DFT results

compound  symmetry  system  lab value  functional  remark  theoretical band gap [eV]
matlockite-type YOCl  -  +4.5% equibiaxial strain in (110)  -  HSE06@PBE  -  6.32
ZrW2TiSi4  Pm  +3% shear strain between [010] and [001]  -  WC  -  0.00
ordered K₁.₅Rb₀.₅CrO₄  P3̄m1  -  -  PBE  doubtful  2.93
MoAlN  P4/nmm  on the lattice of NbAlN  -  r2SCAN  -  0.00
LaTa₃O₉  C2/m  -  LaTa3O9 (perovskite): band gap 3.87 eV  PBE  -  2.38
ordered InP₀.₅As₀.₅  P3m1  -  -  PBEsol  doubtful: so small a gap may close between the k-points  0.09
MgInAlO₄  Imma  ε_[001] = -2%, uniaxial  -  PBEsol  -  2.61
InAg₃O₂  Cmce  -  -  PBE+D3(BJ)  -  0.00
NiPtSi₂  P2₁  pressure: 12 GPa  -  PBEsol  -  0.00
Fe2Ni2N  P4/mmm  -  -  PBEsol  -  0.00
HfZrO4  Pc  -  -  HSE06  -  5.72
WTa5N6  C2/m  on the lattice of WMo5N6  -  r2SCAN  -  0.00
Hg₃AsSe₄I  P6₃mc  -  band gap 2.13 eV (optical absorption)  HSE06@PBE  -  1.88
BC₂N  Pmm2  ε_[010] = +4.5%, uniaxial  unstrained BC2N (phase not stated): band gap 2.0 eV  HSE06@PBE  -  2.49
cubic PbHfO₃  Pm3̄m  -  PbHfO3 (perovskite, Pbam): band gap 3.4 eV (optical measurement)  PBE  -  2.44
CrSBr  Pmmn  ε_[001] = +1.6%, uniaxial  unstrained CrSBr (Pmmn): band gap 1.5 eV (approximate)  rev-vdW-DF2  -  0.28